| Compound | Symmetry | System | Theory | Remark | Result | lab value |
|---|---|---|---|---|---|---|
| CdZn3S3Se | Cm, #8 | biaxially strained by +0.8% in the (001) plane | Stillinger-Weber (force field) | - | strain energy E_s 1.114 meV atom⁻¹; average in-plane normal stress (+ tensile, − compressive) 0.976 GPa | - |
| Zr3Mo3C2N4 | P-3m1, #164 | - | PET-MAD-S 1.6 (machine-learned potential) | - | bulk modulus B 253 GPa | - |
| stannite-type Cu2ZnSnSe4 | - | - | PET-MAD-S 1.6 (machine-learned potential) | without LO-TO splitting | highest Γ-point phonon frequency 216 cm-1 | Cu2ZnSnSe4 (I-4): highest zone-centre phonon 236 cm⁻¹ (powder, Raman) |
| Zn2PBr | - | 2D form, +1.5% uniaxial strain along the shortest lattice vector, other dimensions fixed | HSE06@PBE | - | computed E_gap 1.2 eV | - |
| Ca2WTeO8 | I-4, #82 | biaxially strained by -2% in the (100) plane | GGA-PBEsol | - | conduction-band effective mass 1.06 m_e | - |
| indium scandium oxide InScO3 | C2/m, #12 | +3% biaxial strain in (010), no Poisson relaxation | GGA-PBE | - | conduction-band effective mass 0.40 m_e | - |
| Pb3AsPO8 | R3m | at 2 GPa | LDA | doubtful | hole conductivity effective mass (directional harmonic mean) 1.542 m_e | - |
| tungsten molybdenum oxide WMoO6 | P4/n, #85 | - | TPSS | - | conduction-band effective mass 0.24 m_e | - |
| Tl3AsSe2S | Cm, #8 | biaxially strained by +1.5% in the (001) plane | PET-OMat-S (machine-learned potential) | - | strain energy E_s 0.436 meV atom⁻¹; average in-plane normal stress (+ tensile, − compressive) 0.142 GPa | - |
| h-ScN | - | - | LDA | - | V/N 13 A^3/atom | ScN (Fm-3m): volume 11.46 Å³/atom (diffraction) |
| Ge4Te3Se | R3m, #160 | - | HSE | - | computed E_gap 0.3 eV | - |
| barium zirconium titanium oxide Ba2ZrTiO6 | Fm-3m, #225 | - | GGA-PBEsol | - | computed E_gap 2.4 eV | Ba2ZrTiO6 (alloy, Pm-3m): band gap 3.3 eV (diffuse reflectance) |
| PdPtSbAs | P3m1, #156 | - | GGA-PBEsol | - | mean density of states in a window of roughly ±0.2 eV centred on E_F 0.556 states/eV per atom; mean Fermi speed 6.094 10⁵ m/s | - |
| GaB5N3P3 | P-6m2, #187 | - | rev-vdW-DF2 | - | V/N 13 A^3/atom | - |
| Ru | Fm-3m | - | MACE-MPA-0 (machine-learned potential) | - | bulk modulus B 322 GPa | Ru (hcp, P63/mmc): bulk modulus 320.8 GPa |
| WMoSe2Te2 | P-6m2, #187 | - | PBE+rVV10L | - | E_form -0.3 eV atom⁻¹ | - |
| Se | C2/m, #12 | external pressure of 4.5 GPa | r²SCAN | - | maximum distance from Se to its first-shell neighbors 3.016 Å; volumetric change -6.670 % | - |
| LaFeO3 | Pm-3m | at 3 GPa | GGA-PBEsol | - | magnetization M 0.5 Bohr magnetons per atom | LaFeO3 (orthorhombic perovskite, Pnma) at ambient pressure: saturation moment per atom 0.0088 μB (single crystal, in a saturating field, weak ferromagnetic moment of canted antiferromagnet) |
| Cs2Sc2SO3 | R-3m, #166 | - | SevenNet-0 (machine-learned potential) | - | bulk modulus B 47 GPa | - |
| lead chromium telluride PbCrTe3 | - | 2D form | rSCAN | - | magnetization M 0.6 Bohr magnetons per atom | - |
| W-Mo compound WMo4 | Fmmm, #69 | +3.6% [001]/[010] shear strain | GGA-PBEsol | - | average nearest-neighbor distance ⟨d_NN⟩ 2.712 Å; shortest W–neighbor distance in the first coordination shell 2.719 Å; maximum distance from W to its first-shell neighbors 2.723 Å | - |
| stishovite (SiO2) | P42/mnm | - | AM05 | - | V/N 8 A^3/atom | volume 7.75 Å³/atom (diffraction) |
| Hf2GeTiO8 | P-4m2, #115 | - | GGA-PBEsol | - | E_form -2.9 eV atom⁻¹ | - |
| gallium aluminum nitride GaAl2N3 | P3m1, #156 | - | GGA-PBE | - | hole conductivity effective mass (directional harmonic mean) 0.719 m_e | - |
| YbTlSSe | R3m, #160 | - | PW91 | doubtful: it includes the strain energy of another functional's geometry | E_form -1.2 eV atom⁻¹ | - |
| Ni | - | - | GGA-PBE | - | elastic modulus C44 129.5 GPa; largest atomic spin magnetic moment 0.669 μB | C44 122 GPa (fcc, single crystal), ordered moment 0.62 μB (for Ni, neutron scattering) |
| cobalt nickel silicide CoNi3Si8 | Pmmm, #47 | biaxially strained by +1% in the (001) plane | LDA | - | computed E_gap 0.0 eV | - |
| orthorhombic YCrO3 | - | NM calculation | GGA-PBE | - | unit-cell parameter a 5.607 Å; cell parameter along the b axis 7.442 Å; unit-cell parameter c 5.165 Å; calculated density 5.821 g/cm3; average nearest-neighbor distance ⟨d_NN⟩ 2.021 Å | YCrO3 (orthorhombic distorted perovskite, Pnma): a = 5.244, b = 5.524, c = 7.536 Å (ceramic, 300 K, Pbnm setting, powder XRD, on the paper's own axes); YCrO3 (perovskite, Pnma): density 5.746 g/cm³ (from unit-cell volume) |
| cobalt palladium germanide CoPdGe2 | P2_1, #4 | biaxially strained by -3% in the (001) plane | SevenNet-l3i5 (machine-learned potential) | - | strain energy E_s 5.885 meV atom⁻¹; average in-plane normal stress (+ tensile, − compressive) -2.404 GPa | - |
| H2TeO4 | P2_12_12_1, #19 | biaxially strained by -2.25% in the (001) plane | rev-vdW-DF2 | - | computed smallest direct gap 1.638 eV | - |
| bismuth sulfide Bi2S3 | - | 2D form, +3.6% in-plane biaxial strain | PBE+D3 | - | CBM depth below vacuum 5.7 eV | - |
| In4Ga4P5As3 | Cm, #8 | uniaxial strain ε = +1.6% along [010] | HSE | - | computed E_gap 1.0 eV | - |